Computed values

compound, symmetry, system, functional, remark, atomic volume [Å³ per atom], lab value
Li6CSe, P-6m2, -, PBEsol, doubtful, 13.3, -
TaNbCN, R3m, -, LDA, -, 10.7, -
CdMnS2, R-3m, -, PBE, -, 19.1, -
ordered Zn0.5Cd0.5O, P4/mmm, +2.4% biaxial strain in the (100) plane, SCAN, -, 11.9, -
ordered In0.5Sc0.5N, P4/mmm, -, PBE, -, 12.3, -
Cu, -, -, PBEsol, -, 11.3, "volume 11.49 Å³/atom (180 K, diffraction)"
beta-tin Si, I41/amd, +2.4% uniaxial strain along [110], GFN1-xTB (tight binding), -, 17.0, "unstrained Si (Fd-3m): volume 20.02 Å³/atom (298 K, diffraction)"
MgS, P63mc, -, r2SCAN, -, 22.6, MgS (Fm-3m): volume 17.61 Å³/atom (diffraction)
Pb3Ti2SnO9, Pm, -, MACE-MPA-0 (machine-learned potential), -, 14.7, -
tetragonal WSi2, -, -, PBE, -, 13.6, volume 13.48 Å³/atom (diffraction)
Mg2Bi, P6/mmm, -, PBE, -, 26.2, -
NaMnVO4, Pnma, -, PBE+U, -, 13.0, "volume 12.49 Å³/atom (293 K, diffraction)"
Hg8Se2Te3S3, Pm, -, Stillinger-Weber (force field), -, 28.8, -
GaAs, -, -, GFN1-xTB (tight binding), -, 24.1, volume 22.59 Å³/atom (diffraction)
CSi3, R3m, -, PBE, -, 14.9, -
Cd2Mg3Se3Te2, R3m, -, PBEsol, -, 29.5, -
MoZrN2, P-6m2, -, LDA, -, 10.5, -
Bi8Se3Te, P3m1, -, r²SCAN+D3(BJ), -, 31.8, -
half-Heusler TaFeSb, -, -1% biaxial strain in the (001) plane, PBEsol, -, 16.8, -
Ti3Nb2N5, R-3m, -0.8% biaxial strain in the (10-10) plane, PET-OMAD-S (machine-learned potential), -, 9.7, -
V4Ni4GaSi3, P-43m, -, MACE-MPA-0 (machine-learned potential), -, 13.8, -
SrSnTe3, P63/mmc, -, PBE+D3(BJ), -, 33.7, -
BiTeCl, P63mc, +0.75% uniaxial strain along [0001], r²SCAN+D3(BJ), -, 33.3, -
CoAuCu, P3m1, at 5 GPa, PBE, -, 13.6, -
hexagonal K3Bi, P63/mmc, -, PBEsol, -, 42.1, volume 45.17 Å³/atom (diffraction)
Ca4AlBi, P4mm, -, PBE, -, 33.3, -
Ga2AlP2Sb, P3m1, -, PET-OMat-S (machine-learned potential), -, 23.6, -
NaLiBi2O6, R3, -, MACE-MPA-0 (machine-learned potential), -, 13.1, -
Mg3Sb2, P-3m1, +1.6% uniaxial strain along [0001], PET-OMat-S (machine-learned potential), -, 26.8, unstrained Mg3Sb2 (P-3m1): volume 26.18 Å³/atom (diffraction)
ordered W0.5Mo0.5C, Pmm2, -0.8% uniaxial strain along [010], PBEsol, -, 10.2, -
TiVO4, I-4m2, started as Imm2, PBEsol, -, 10.9, -
LiMn4O8, R-3m, -, PBEsol, -, 10.6, "LiMn4O8 (P213): volume 10.42 Å³/atom (293 K, diffraction)"